Simulation summary

PET-OMat-S (machine-learned potential) run on AlNi₅Re [P4/mmm] finished: volume = 12.5 Å³ per atom
MACE-MPA-0 (machine-learned potential) run on Bi₂Hg₄LiCs [P3m1] finished: volume = 33.9 Å³ per atom
PBEsol run on RhFe₄Nb [F4̄3m], parallel spins finished: volume = 12.1 Å³ per atom
PBEsol run on Cu₂₁Ir₂Ag [P2/m] finished: volume = 11.8 Å³ per atom
PBEsol run on dinickel germanide (Ni₂Ge) [P4/nmm], (001)-plane biaxial strain: -1% finished: volume = 11.8 Å³ per atom
HSE06 run on U₂PN₂ [I4/mmm] finished: volume = 15.3 Å³ per atom
r2SCAN run on bismuth tantalate (BiTaO₄) [I4₁/amd] finished: volume = 15.8 Å³ per atom; vs measured: BiTaO4 (Pnna): volume = 13.72 Å³/atom (diffraction)
PBEsol run on IrCoTa [Pmm2] finished: volume = 13.8 Å³ per atom